Computed values

Formula	Symmetry	Method	Volume [Å3/atom]	experiment
Ba6Re2ON6	No. 148	r2SCAN meta-GGA	22	-
LiTlCl4	No. 12	r2SCAN+rVV10	24	-
ZrPt2Cu	Pmmn	r2SCAN meta-GGA	16	-
arsenic monoselenide	No. 14	r2SCAN meta-GGA	29	volume = 26.63 Å³/atom (diffraction)
ordered Hg0.125Cd0.875Te	No. 216	r2SCAN+rVV10	35	-
KHS3	P21	r2SCAN+rVV10	22	-
K2Fe5Se5	I4/m	r2SCAN meta-GGA	23	-
Li2PtGa	No. 216	r2SCAN meta-GGA	14	volume = 13.97 Å³/atom (diffraction)
ScRh4In3	No. 139	r2SCAN meta-GGA	16	-
CuTaS3	No. 62	r2SCAN+rVV10	19	volume = 19.80 Å³/atom (diffraction)
Mg6TiO8	No. 225	HSE06 hybrid DFT	10	-
AgTe2	C2/m	r2SCAN+rVV10	27	-